Compound	Space group	Functional	Volume [Å³ per atom]	experiment
IrPtCu intermetallic	P3m1	GGA-PBE	14	-
ordered In0.75Ga0.25N	C2/m	GFN1-xTB (tight binding)	13	-
Bi2O2Se	I4/mmm	GGA-PBEsol	18	volume = 18.49 Å³/atom (diffraction)
zirconium tin hydride ZrSnH3	Cmcm	PET-MAD-S 1.6 (machine-learned potential)	12	-
SrNi2Ge2	I4/mmm	PET-OMat-S (machine-learned potential)	18	-
PdPt intermetallic	P4/nmm	PET-OMAD-S (machine-learned potential)	15	-
manganese cobalt germanide MnCoGe	P6_3/mmc	MACE-MPA-0 (machine-learned potential)	13	-
Ni3Al4 intermetallic	C2/m	GGA-PBE	14	-
lead zinc selenide PbZnSe2	R3m	PBE+D3(BJ)	28	-
ordered AlP0.4As0.6	I-4m2	PET-MAD-S 1.6 (machine-learned potential)	22	-
bismuth lutetium oxide BiLuO3	P3m1	SevenNet-0 (machine-learned potential)	14	-
niobium molybdenum sulfide NbMo2S6	Cm	GFN1-xTB (tight binding)	17	-
Ca2Ni5Zn5	P-3m1	r²SCAN	15	-
GeSi2	P3m1	PET-OMat-S (machine-learned potential)	21	-
MnFe6 intermetallic	C2/m	SevenNet-0 (machine-learned potential)	11	-
NbVC	P3m1	PET-OMat-S (machine-learned potential)	13	-
yttrium indium nitride YIn2N3	Cmcm	PET-MAD-S 1.6 (machine-learned potential)	16	-
ZrCeO2S2	R3m	DFT-LDA	18	-
Ba2ZrTiO6	P4/mmm	SevenNet-0 (machine-learned potential)	14	-
CuAu-ordered Al0.5Ga0.5N	-	revPBE	12	-
ordered SnSe0.25S0.75	Pm-3m	PET-MAD-S 1.6 (machine-learned potential)	25	-
ZrSiC2	R3m	GGA-PBEsol	13	-
perovskite ScLaO3	-	GGA-PBE	14	volume = 13.31 Å³/atom (diffraction)
ordered PdGe0.25Si0.75	Pm	GGA-PBEsol	15	-
LaNi2Ge2	I4/mmm	r²SCAN	17	-
ordered AlP0.5As0.5	R3m	PET-MAD-S 1.6 (machine-learned potential)	22	-
CdZnTe2	R3m	GGA-PBE	33	-
Al2Ga3P3As2	R3m	DFT-LDA	21	-
ordered CdSe0.25S0.75	P-43m	PET-OMat-S+D3(BJ) (machine-learned potential)	26	-
ordered Ta0.5Nb0.5O2	Pmmm	SevenNet-0 (machine-learned potential)	12	-
cubic perovskite PbCsCl3	-	r2SCAN+D3(BJ)	36	volume = 35.22 Å³/atom (diffraction)
FePt2Ag intermetallic	C2/m	GGA-PBE	15	-